{"compound": "HfSSe", "space_group": "Cm", "system": "2D form, 1 layer thick", "method": "PET-MAD-S 1.6+D3(BJ) (machine-learned potential)", "cleavage energy Ecl [J/m2]": 0.3}
{"compound": "Ti2NbN3", "space_group": "I4/mmm", "method": "r2SCAN meta-GGA", "remark": "doubtful: it includes the strain energy of another functional's geometry", "E_f [eV per atom]": -1.7}
{"compound": "(0001)-oriented ilmenite-type magnesium metastannate surface", "space_group": "R-3", "system": "18.8 Å thick layer", "method": "DFT (PBE)", "remark": "doubtful: it includes the strain energy of another functional's geometry", "surface energy σ [J/m2]": 0.9}
{"compound": "HfFe2", "space_group": "Fd-3m", "system": "V substituting for Hf, 1 in 8", "method": "DFT (PBE)", "remark": "doubtful: it includes the strain energy of another functional's geometry", "substitution energy [eV]": 1.0}
{"compound": "ordered AlSe0.5S0.5", "system": "As substitutional on Se in a sheet, 1 of 9 replaced", "method": "DFT (PBE)", "remark": "doubtful", "CBM depth below vacuum [eV]": 5.2}
{"compound": "(001)-oriented alpha-tin surface", "space_group": "Fd-3m", "system": "4.9-Å-thick slab passivated with hydrogen", "method": "PBEsol+D3", "computed direct band gap [eV]": 1.699, "measured": "bulk Sn (Fd-3m): band gap = 0 eV (at an unstated temperature)"}
{"compound": "Sb2SeTe2", "system": "S substitutional on Se in a sheet, 1 of 7 replaced", "method": "HSE06 hybrid DFT", "computed largest energy gap near the Fermi level [eV]": 1.222, "computed energy gap between occupied and unoccupied states [eV]": 1.222}
{"compound": "(110)-oriented Heusler TiCo2Sn surface", "space_group": "Fm-3m", "system": "6.5 Å thick layer", "method": "DFT (PBE)", "work function Φ [eV]": 4.3}